Computed values

At the PBEsol level, CrB-type PtNd shows an a-axis lattice constant of 3.885 angstrom, a length of lattice vector b of 10.85 angstrom, a lattice parameter c of 4.341 angstrom, a ρ of 12.31 g cm⁻³, a mean nearest-neighbour distance of 2.931 angstrom and a shortest interatomic distance of 2.903 angstrom. In the lab, PtNd (Cmcm) shows a = 3.846, b = 10.769, c = 4.542 Å (diffraction, on the paper's own axes).
At the HSE06 level, a neutral Y interstitial in Y4Bi3 (I-43d) (28-atom cell, Y-rich) (remark: doubtful: it includes the strain energy of another functional's geometry) shows a defect formation energy of 3.34 eV.
At the r²SCAN+rVV10 level, AlNi₁₂Si₃ (P4/mmm, tetragonal) shows a near-Fermi-level density of states (DOS, window half-width ≈ 0.4 eV) of 0.725 states/eV per atom.
According to r²SCAN+D3(BJ)-ATM, AlCuTi₆ (P-6m2, hexagonal) has a near-Fermi-level density of states (DOS, window half-width ≈ 0.4 eV) of 1.201 states/eV per atom.
At the r²SCAN+SOC level, Ga₃AlLu₄C₄ (Cm, monoclinic) (remark: doubtful: it includes the strain energy of another functional's geometry) shows an energy of mixing ΔE_mix (reference states: LuAlC and LuGaC, both in space group Cmcm) of -1.733 meV atom⁻¹.
At the rev-vdW-DF2 level, a two-dimensional (2D) nanosheet of GaIn₅Se₃S₃ (Cm, monoclinic) (1 layer) shows an electron effective mass m* of 0.20 mₑ.
At the HSE06 level, NaMoIn2F6 (P4/mmm) shows a highest spin magnetic moment among all atomic sites of 2.587 μB.
At the HSE06 level, neutral antisite Au on the Cu sublattice (4-fold site) in Cu₃AuBa₂As₄ (P-4m2, tetragonal) (40-atom cell, from the pure elements) (remark: doubtful: it includes the strain energy of another functional's geometry) shows a defect formation energy of 0.16 eV.
According to LDA, NiIr₂Ca₂ (Immm, orthorhombic) has a Debye temperature from elastic wave velocities of 289.3 K.
At the PBEsol level, WRu3CoSi5 (P4mm) (remark: without LO-TO splitting) shows an ω_max(Γ) of 455 cm-1.
At the PET-MAD-S 1.6 (machine-learned potential) level, CdPb₃S₄ (Pm-3m, cubic) shows a bulk elastic modulus of 60 GPa.
At the HISS level, Pb₂MnZr₆ (P-62m, hexagonal) shows a theoretical band gap of 0.00 eV.
At the r2SCAN level, a neutral Hf vacancy in Pd₉NbHf₂ (P4/mmm, tetragonal) (24-atom cell) shows a mean radial displacement of the defect's first coordination shell (positive outward) of -0.005 angstrom and a maximum atomic displacement in the host lattice of 0.175 angstrom.
According to SCAN+rVV10, a Mg-on-La substitution in rhombohedral CuLaO₃ (12.5% Mg) (remark: doubtful) has a near-Fermi-level density of states (DOS, window half-width ≈ 0.4 eV) of 0.240 states/eV per atom.
According to HSE06, the (10-11) surface of Zn₂Pt₃ (R-3m, rhombohedral) (4.8 Å film) (remark: doubtful: it includes the strain energy of another functional's geometry) has a specific surface energy of 1.74 J/m^2.
According to SevenNet-l3i5 (machine-learned potential), Al₂Ru₃Ti (P4/mmm, tetragonal) has an elastic modulus C44 of 65.70 GPa, a Voigt-Reuss-Hill Poisson ratio ν_VRH of 0.352, a polycrystalline P-wave velocity of 6.498 km s⁻¹, a polycrystalline shear wave velocity of 3.104 km s⁻¹ and a Debye temperature from elastic wave velocities of 430.6 K.
At the r²SCAN+rVV10 level, the (100) surface of Sr3As2 (Immm) (9.1 Å film) shows a theoretical band gap of 0.00 eV.
At the LDA level, the (110) surface of IrNi3 (P4/mmm) (5.5 Å film) shows a WF of 4.95 eV.
At the DD-RSH-CAM level, SnLiRbF₆ (P312, trigonal) shows a theoretical largest spacing between adjacent energy levels near the Fermi level of 13.06 eV and a theoretical energy separation between the highest filled and lowest empty states of 13.06 eV.
At the PET-MAD-S 1.6 (machine-learned potential) level, In₁₂C₂PN₃ (P1, triclinic) shows a mean atomic volume of 18.4 Å3/atom.
According to PBEsol, SnPdS (P2₁3, cubic) has a bulk elastic modulus of 112 GPa.
At the r2SCAN level, the (001) surface of GaPdSc (Pnma, orthorhombic) (3.7 Å film) shows a near-Fermi-level density of states (DOS, window half-width ≈ 0.2 eV) of 1.133 states/eV per atom.
At the PET-OMAD-S (machine-learned potential) level, the (110) surface of MgZr2Rh (P4mm) (9.1 Å film) shows a specific surface energy of 1.50 J/m^2.
At the HISS level, the (110) surface of Sc5MnCu4 (P4/mmm) (9.0 Å film) (remark: doubtful) shows a total magnetic moment per atom of 0.28 μB/atom.
According to HSE12s, a neutral Sc vacancy (3-fold site) in Sc4SeS2 (R-3m) (28-atom cell) has a near-Fermi-level density of states (DOS, window half-width ≈ 0.4 eV) of 0.484 states/eV per atom.
At the LDA level, the (311) surface of MoO₂ (Fm-3m, cubic) (8.9 Å film) (remark: doubtful: it includes the strain energy of another functional's geometry) shows a specific surface energy of 1.72 J/m^2.
According to SevenNet-0+D3(BJ) (machine-learned potential), neutral interstitial H in Cd₂KF₅ (Immm, orthorhombic) (32-atom cell, from the pure elements) has a defect formation energy of -0.31 eV.
According to r2SCAN, a Fe-on-Mn substitution in MnSrBaO₄ (I4mm, tetragonal) (1 in 4) has an a-axis lattice constant of 3.884 angstrom, a lattice parameter c of 12.83 angstrom, an average distance from the impurity site to the 6 nearest atoms of 1.945 angstrom and a relative variation of the volume per atom of 0.794 %.
According to LDA, the (100) surface of HfFeMnSi₂ (I-4m2, tetragonal) (7.4 Å film) has a total magnetic moment per atom of 0.50 μB/atom.
According to r²SCAN+rVV10, Mn substituting for Fe in AgFeS2O8 (C2/m) (1 in 4) (remark: not the ground state) has a total magnetization of the cell of 19 μB and a highest spin magnetic moment among all atomic sites of 4.076 μB.
At the PBEsol level, the (100) surface of Fr₅Br₄I (Immm, orthorhombic) (7.9 Å film) shows a specific surface energy of 0.17 J/m^2.
According to PBEsol, Mg substituting for Hf (4-fold site) in Hf3Ge2 (P4/mbm) (1 in 18) has a substitutional energy of 1.06 eV.